Calculated properties

We ran r2SCAN on the (110) surface of Y6Ni2Rh (space group Immm) (no spin) and found that its surface energy γ is 1.18 J/m2. We ran HSE06 on K2MoS4 (space group Pnma) and found that its theoretical min. direct gap is 2.09 eV. When the (110) chalcopyrite cadmium tin arsenide surface is calculated with r2SCAN+rVV10, the ionization potential (IP) is 5.18 eV. When orthorhombic InZn$_2$PN$_4$ (space group Pmn2$_1$) is calculated with HSE06, the theoretical E$_g$ is 2.86 eV. We ran r2SCAN on MnNiAl2 (space group P4/mmm) and found that its shear modulus μ is 77 GPa and its tensile modulus is 187 GPa. We ran r2SCAN on the (111) surface of Ba3SrCa2Mo2O12 (space group P-4m2) and found that its surface energy γ is 1.02 J/m2. We ran r2SCAN on the (100) aluminum surface and found that its E$_{vac}$ − E$_F$ is 4.33 eV. When the (100) surface of Al (Fm-3m) is measured, the work function is 4.3 eV (single crystal, (100) face, photoelectric threshold). We ran r2SCAN on ScSbTe3 (space group Pnma) and found that its bulk modulus is 20 GPa. We ran r2SCAN+rVV10 on tetragonal HgTl$_2$SiTe$_4$ (space group I$\bar{4}$2m) and found that its shear modulus μ is 13 GPa and its tensile modulus is 33 GPa. We ran r2SCAN on spinel V$_2$ZnS$_4$ and found that its bulk modulus is 91 GPa. When rhombohedral AlCdSbTe (space group R3m) is calculated with the RPA on the bulk modulus (on r2SCAN's orbitals), the B$_0$ (RPA) is 50.7 GPa. We ran r2SCAN+rVV10 on PbS (space group Cmcm) and found that its ΔE$_f$ is -0.65 eV/atom. Experiment gives PbS (rocksalt, Fm-3m) a formation enthalpy of -98.3 kJ/mol, or -0.509 eV/atom (300 K). When cubic Ga$_2$Co$_3$CrV$_2$ (space group Pn$\bar{3}$m) is calculated with r2SCAN, the shear modulus μ is 109 GPa and the tensile modulus is 275 GPa. When trigonal Bi$_3$Te$_2$Se (space group P$\bar{3}$m1) is calculated with rev-vdW-DF2, the net magnetic moment μ is 0.00 μ_B/atom. When orthorhombic AgNa$_2$P (space group Cmcm) is calculated with HSE06, the theoretical min. direct gap is 1.31 eV. We ran r2SCAN on KSbS2 (space group C2/c) and found that its ΔE$_f$ is -0.87 eV/atom. When Tl2MoF6 (space group P-3m1) is calculated with the RPA on the spins' coupling (on r2SCAN+U's orbitals) (remark: too small to rank the orders), the FM stabilisation energy in the random-phase approximation (RPA) is 0.0 meV per magnetic atom. We ran r2SCAN on the (114) surface of FePt2Be (space group I4/mmm) and found that its surface energy γ is 1.93 J/m2. We ran r2SCAN+rVV10 on monoclinic Si$_2$TeS (space group P2$_1$/m) and found that its ΔE$_f$ is -0.15 eV/atom. When tetragonal Sn$_2$TiO$_6$ (space group P4$_2$/mnm) is calculated with r2SCAN, the ΔE$_f$ is -2.33 eV/atom. When rhombohedral Ti$_3$Sc$_5$N$_8$ (space group R$\bar{3}$m) is calculated with r2SCAN, the theoretical E$_g$ is 0.00 eV. We ran r2SCAN on hollandite V$_4$KO$_8$ and found that its volume is 11.1 Å3/atom. Experimentally, it has a volume of 11.13 Å³/atom (diffraction). When the (211) surface of Ca6ZrS8 (space group Fm-3m) is calculated with r2SCAN, the surface energy γ is 0.96 J/m2. When hexagonal AuCaP (space group P6$_3$/mmc) is calculated with r2SCAN, the crystallographic density D$_x$ is 7.15 g/cc, the decomposition energy ΔE$_d$ (compound minus competing phases) is -86 meV/atom, the atomization energy per atom is 3.97 eV/atom and the electronic density of states at the Fermi level N(E$_F$) is 0.05 per eV per atom.